Calculated properties

PdTl2F6 (space group Fm-3m) by HSE06 → calculated Eg (direct) 3.703 eV
LiSbAs2 (space group I-42d) by HSE06 → calculated Eg (direct) 1.359 eV, orientationally averaged effective hole mass (harmonic average) 0.238 m_e
CaCd2As2 (space group P-3m1) by HSE06 → calculated Eg (direct) 1.111 eV
xenon (Xe) (space group P6_3/mmc), at 3 gigapascals by sX-LDA → calculated Eg (direct) 7.176 eV [measured: Xe (solid, Fm-3m) at ambient pressure: band gap = 9.3 eV (55 K)]
PbZn4Se3Te2 (space group R3m), at the lattice parameters of CdZn4Se3Te2 by HISS → calculated Eg (direct) 1.804 eV
polar orthorhombic hafnium dioxide (space group Pca2_1) by WC → calculated Eg (direct) 4.545 eV [measured: HfO2 (monoclinic, P21/c): smallest direct gap = 5.61 eV (powder, 300 K, diffuse reflectance)]
Li2GeSe3 (space group Imm2), +2% biaxial strain in the (001) plane by HSE06 → calculated Eg (direct) 1.595 eV, E_strained − E_unstrained 2.811 meV atom⁻¹, average in-plane stress (σxx + σyy)/2 (tensile > 0) 0.932 GPa
Pb2Cd3STe4 (space group R3m) by GW (G0W0@r2SCAN) → calculated Eg (direct) 1.994 eV
ZrTiS6 (space group Pm), +5.4% shear strain between [010] and [001] by r2SCAN+D3(BJ)-ATM → calculated Eg (direct) 0.891 eV
Ba3S2Te (space group P-3m1) by PBEsol → calculated Eg (direct) 1.703 eV
gallium mononitride (GaN), [0001]–[1-100] shear strain: +3% by r2SCAN → calculated Eg (direct) 2.230 eV [measured: unstrained GaN (hexagonal, P63mc): band gap = 3.4 eV]
CdZn5Se3Te3 (space group P3m1) by HSE06 → calculated Eg (direct) 1.004 eV
wurtzite AlAs (space group P63mc), -1.2% uniaxial strain along [0001] by AM05 → calculated Eg (direct) 1.593 eV [measured: unstrained AlAs (F-43m): smallest direct gap = 3.02 eV (300 K)]
CNH6F (space group R3m), +1.5% biaxial strain in the (0001) plane, other dimensions held by PBEsol+D3(BJ) → calculated Eg (direct) 6.728 eV
Rb2RuO2Cl4 (space group I4/mmm), at the lattice parameters of Cs2RuO2Cl4 by GW (G0W0@r2SCAN) → calculated Eg (direct) 4.464 eV
CdZn2Se3 (space group P3m1), at 3 GPa by HISS → calculated Eg (direct) 2.407 eV
Cd3ZnTe4 (space group Pmm2) by HSE06 → calculated Eg (direct) 1.603 eV
ZnGa2ZrN4 (space group I-4) by GW (G0W0@HSE06) → calculated Eg (direct) 4.332 eV
Sr2Mg2SiGe (space group Pmc2_1) by TASK → calculated Eg (direct) 0.664 eV
MgPb2ZnSe4 (space group P-42m) by PBEsol → calculated Eg (direct) 1.088 eV
In3AlAs4 (space group I-42m) by HSE06 → calculated Eg (direct) 0.951 eV
SnGe3Si6 (space group I-4m2), -1% uniaxial deformation along [110] by LDA → calculated Eg (direct) 0.222 eV
Mg2ZnO3 (space group I4/mmm) by PBE0 → calculated Eg (direct) 5.903 eV
Ba2ZrGeO6 (space group Fm-3m), on the lattice of Ba2ZrSnO6 by DD-PBE0 → calculated Eg (direct) 5.072 eV
ZnGa2SiN4 (space group I-42m) by TPSS → calculated Eg (direct) 2.537 eV
Ge2N2O (space group Cmc2_1), uniaxial ε_[010] = +3%, ε⊥ = 0 by revPBE0 → calculated Eg (direct) 5.145 eV
NaGaS2 (space group P-3m1), at the lattice parameters of NaAlS2 by HSE06 → calculated Eg (direct) 3.018 eV
Ag2HgGeS2Te2 (space group C2), uniaxial ε_[010] = -4.5%, ε⊥ = 0 by PBEsol → calculated Eg (direct) 0.311 eV
Fr2MgZnI6 (space group P-3m1) by DD-r2SCANH → calculated Eg (direct) 4.326 eV
Na2YBiTe4 (space group P2/m), under biaxial strain of -1% in the (100) plane by mTASK → calculated Eg (direct) 2.707 eV
ScGaN2 (space group R-3m) by DD-RSH-CAM → calculated Eg (direct) 4.176 eV
Li2LuO6Br (space group R-3), at 8 gigapascals by HSE06 → calculated Eg (direct) 3.983 eV